Computed values

Compound & Space group & Case & Theory & Remark & Result & observed \\
\hline
K$_2$TlBiI$_4$Br$_2$ & P1 & - & GGA-PBEsol & - & lowest ω$_{opt}$(Γ) (< 0 if imaginary) 25.71 cm⁻¹; mean clamped-ion dielectric constant 4.802; static refractive index n(0) averaged over directions 2.191 & - \\
BaLuO6Cl & P312 & - & r²SCAN & - & atomic volume 14.8 Å3/atom & - \\
Hg$_5$S$_3$SeTe & R3m & - & r²SCAN & - & atomic volume 28.5 Å3/atom & - \\
LiAg$_2$La$_3$O$_6$ & C2/m & - & r²SCAN & - & formation enthalpy -2.55 eV per atom & - \\
BaCu$_2$P$_4$ & I4/mmm & - & HSE & - & elastic-constant Debye temperature T$_D$ 333.3 K & - \\
Rb2AsCl5 & I4mm & - & r²SCAN & doubtful & m$_e$* 0.86 m₀ & - \\
ZrNiGe$_2$ & P4/nmm & - & GGA-PBEsol & - & bulk modulus B$_0$ 134 GPa & - \\
In$_2$Al$_2$P$_3$As & Pmm2 & - & GGA-PBEsol & - & lowest ω$_{opt}$(Γ) (< 0 if imaginary) 54.47 cm⁻¹; κ$_l$,avg (300 K) 19.90 W/m·K; mean phonon thermal conductivity κ$_{ph}$ at 300 K, excluding phonon-isotope scattering 19.94 W/m·K & - \\
Na$_5$H$_3$F$_2$ & C2/m & - & PET-MAD-S 1.6 (machine-learned potential) & - & atomic volume 12.8 Å3/atom & - \\
Pt$_4$Si & I4/m & - & HSE & - & formation enthalpy -0.35 eV per atom & - \\
Cu$_3$VS$_2$Te$_2$ & Cmm2 & - & PET-OMat-S (machine-learned potential) & - & bulk modulus B$_0$ 39 GPa & - \\
YCrF6 & R-3 & -4.5% biaxial strain in the (0001) plane & r2SCAN+rVV10 & - & largest single-site spin moment (m$_{max}$) 2.547 Bohr magnetons; E(ε) − E(0) -11.56 meV/atom; average in-plane stress (tensile positive) 0.855 GPa & - \\
AuLiCu$_2$ & P4/mmm & - & HISS & - & bulk modulus B$_0$ 93 GPa & - \\
Pb$_3$SnTe$_4$ & C2/m & - & GGA-PBEsol & - & formation enthalpy -0.35 eV per atom & - \\
ScSb$_3$Ga$_4$O$_{12}$ & P2 & - & GGA-PBEsol & - & m$_h$* (harmonic average over directions) 1.261 m₀; highest zone-center phonon frequency of the computed cell 742.8 cm⁻¹ & - \\
MgGa$_3$ & P4/mmm & - & rSCAN & doubtful: it includes the strain energy of another functional's geometry & formation enthalpy -0.05 eV per atom & - \\
TaFeNi$_2$ & I4/mmm & - & PBEsol+DMFT & - & maximum dynamically screened moment of a d shell in the paramagnetic state 1.222 Bohr magnetons; largest instantaneous d-electron local moment 2.033 Bohr magnetons; quasiparticle mass enhancement 2.363 & - \\
Y$_2$Sc$_2$AlN$_5$ & R3m & [1$\bar{1}$00] axis strained uniaxially by -1% & r²SCAN & without LO-TO splitting & highest-frequency Γ mode without LO–TO splitting 671 cm⁻¹ & - \\
BaSnF6 & Fm-3m & - & AM05 & doubtful: it includes the strain energy of another functional's geometry & formation enthalpy -3.07 eV per atom & - \\
Cu$_4$Ni$_2$Sn$_3$Sb$_3$ & R32 & - & HISS+SOC & - & DOS within ~0.4 eV of E$_F$ 0.306 states/eV per atom; mixing energy relative to Ni$_2$SnSb and Cu$_2$SnSb in the P$\bar{6}$m2 structure 8.094 meV/atom & - \\
AlN & F-43m & +1.5% biaxial strain in the (001) plane & DFT-LDA & - & computed minimum direct band gap 4.082 eV & AlN (F-43m): smallest direct gap 5.93 eV (film, spectroscopic ellipsometry) \\
WAg$_8$ & I4/mmm & - & HSE & - & atomic volume 17.5 Å3/atom & - \\
CsNaAuBi & Ama2 & - & GAM & doubtful: the gap is so narrow that the bands may be inverted & m$_e$* 0.18 m₀ & - \\
LiRuF$_6$ & P312 & +3% isotropic strain within the (11$\bar{2}$0) plane & PBEsol+DMFT & - & computed band-gap energy 1.59 eV & - \\